Calculated properties

Ba2 Bi1 O6 Sc1 (No. 148), biaxial ε∥ = -2%, (0001) plane by hybrid DFT (HSE06) => theoretical band gap 3.85 eV
hcp gold, -1% [11-20] uniaxial strain by hybrid DFT (HSE06) => theoretical band gap 0.00 eV [lab value: unstrained Au (Fm-3m): band gap 0 eV (a metal, no gap)]
SrCu2O2 (I41/amd), +2% uniaxial strain along [001] by DFT (r2SCAN) => theoretical band gap 2.09 eV [lab value: unstrained SrCu2O2 (I41/amd): band gap 3.3 eV (298 K)]
barium titanate (No. 38) by B3PW91 => theoretical band gap 4.03 eV [lab value: BaTiO3 (perovskite, P4mm): band gap 3.3 eV (approximate)]
C1 Cu1 Ir1 La2 (No. 123) by vdW-DF => theoretical band gap 0.00 eV
Fe2 Mn1 Ru1 (No. 139) by HSEsol => theoretical band gap 0.00 eV
Al3 As2 Ga1 Se1 Sn1 (No. 8) by DFT (r2SCAN) => theoretical band gap 1.15 eV
Al1 B2 N3 (No. 186), biaxial ε∥ = -1.5%, (0001) plane by MS2 => theoretical band gap 4.01 eV
zinc tin phosphide (No. 115), at 8 gigapascals by DFT (r2SCAN) => theoretical band gap 1.11 eV [lab value: ZnSnP2 (chalcopyrite, I-42d): band gap 1.45 eV (300 K, direct, undoped)]
NaInS2 (R-3m), on the lattice of NaInSe2 by HSEsol => theoretical band gap 2.29 eV [lab value: unstrained NaInS2 (R-3m): band gap 2.3 eV]
Al3 In2 Sb5 (No. 119) by hybrid DFT (HSE06) => theoretical band gap 1.36 eV
TiIrAgGa (F-43m), on the lattice of TiIrCuGa by hybrid DFT (HSE06) => theoretical band gap 0.00 eV
Mg2Hg5S7 (R3m), +3% shear strain between [0001] and [1-100] by hybrid DFT (HSE06) => theoretical band gap 0.99 eV
C49 hafnium disilicide by HSE12 => theoretical band gap 0.00 eV [lab value: band gap 0 eV (metallic, no gap)]
Cd2 Hg3 S1 Se1 Te3 (No. 8) by HISS => theoretical band gap 0.59 eV
spinel magnesium orthogermanate by HISS => theoretical band gap 6.61 eV [lab value: Mg2GeO4 (spinel, Fd-3m): optical gap 5.1 eV (film, spectroscopic ellipsometry)]